Simulation summary

(010)-oriented CuGeNO surface [Pmc2$_{1}$], 13.5 Å thick by HSE → calculated smallest direct gap 2.796 eV
(001)-oriented Cs$_{2}$CaF$_{4}$ surface [I4/mmm], 22.1 Å thick by HSE → calculated smallest direct gap 6.988 eV
Zn$_{2}$Ge$_{3}$O$_{8}$ [C2/m] by HISS → calculated smallest direct gap 5.377 eV
(110)-oriented zinc-blende ZnTe surface, 8.6 Å thick by HSE06@PBE → calculated smallest direct gap 2.642 eV; vs experimental value: bulk ZnTe (F-43m): band gap = 2.3 eV (bulk)
(11-20)-oriented MgLa$_{2}$HfO$_{6}$ surface [R-3], 5.7 Å thick by GGA-PBEsol → calculated smallest direct gap 3.766 eV
(100)-oriented RaAgSF surface [P4/nmm], 4.3 Å thick by HSE → calculated smallest direct gap 2.007 eV
Hf$_{2}$N$_{2}$Se [P6$_{3}$/mmc] by HISS → calculated smallest direct gap 3.289 eV
(11-20)-oriented ZnMoN$_{2}$ surface [P6$_{3}$mc], 5.8 Å thick by HSEsol → calculated smallest direct gap 0.496 eV
Mg$_{3}$SeTe$_{2}$ [Cc] by HSEsol → calculated smallest direct gap 3.020 eV
(100)-oriented Ga$_{3}$Al$_{2}$P$_{5}$ surface [Imm2], 7.7 Å thick by HISS → calculated smallest direct gap 2.351 eV
(100)-oriented strontium trisulfide surface [Aea2], 16.9 Å thick by r²SCAN → calculated smallest direct gap 1.372 eV
(010)-oriented KAuCdS$_{2}$ surface [P2/c], 16.0 Å thick by r²SCAN → calculated smallest direct gap 2.622 eV
(11-20)-oriented TlCdAsBr$_{6}$ surface [P312], 13.9 Å thick by r²SCAN → calculated smallest direct gap 3.228 eV
HfPtS4 [C2/m], sheet, 1 layer by HSE06+D3(BJ) → calculated smallest direct gap 2.257 eV
(010)-oriented In$_{3}$Al$_{2}$NP$_{4}$ surface [Cm], 7.8 Å thick by r²SCAN → calculated smallest direct gap 1.825 eV
Cu2InAlTe4 [I-4], (100) surface, 9.1 Å film by r²SCAN → calculated smallest direct gap 1.099 eV
(100)-oriented copper germanium selenide surface [Cmc2$_{1}$], 5.8 Å thick by r²SCAN → calculated smallest direct gap 1.110 eV; vs experimental value: bulk Cu2GeSe3 (Imm2): band gap = 0.78 eV (direct)
BiAlTe3 [P21/m], (001) surface, 21.4 Å film by HSE → calculated smallest direct gap 0.600 eV
(110)-oriented InGa$_{2}$Sb$_{3}$ surface [Cmc2$_{1}$], 8.6 Å thick by HISS+SOC → calculated smallest direct gap 1.756 eV
(0001)-oriented hexagonal lanthanum tribromide surface, 20.0 Å thick by GGA-PBEsol → calculated smallest direct gap 3.037 eV; vs experimental value: bulk LaBr3 (P63/m): optical gap = 5.4 eV (10 K, synchrotron luminescence excitation spectra)
(001)-oriented B-tantalum(V) oxide surface [C2/c], 10.7 Å thick by SG4 → calculated smallest direct gap 2.720 eV; vs experimental value: bulk Ta2O5 (Amm2): band gap = 4.0 eV (powder, diffuse reflectance)
Rb$_{2}$AgRhCl$_{6}$ [Fm-3m] by HSE → calculated smallest direct gap 2.160 eV
CsAuF6 [R-3m], (11-20) surface, 8.1 Å film by GGA-PBEsol → calculated smallest direct gap 2.489 eV
CaAl$_{2}$Te$_{4}$ [P4/nbm] by HSE → calculated smallest direct gap 2.046 eV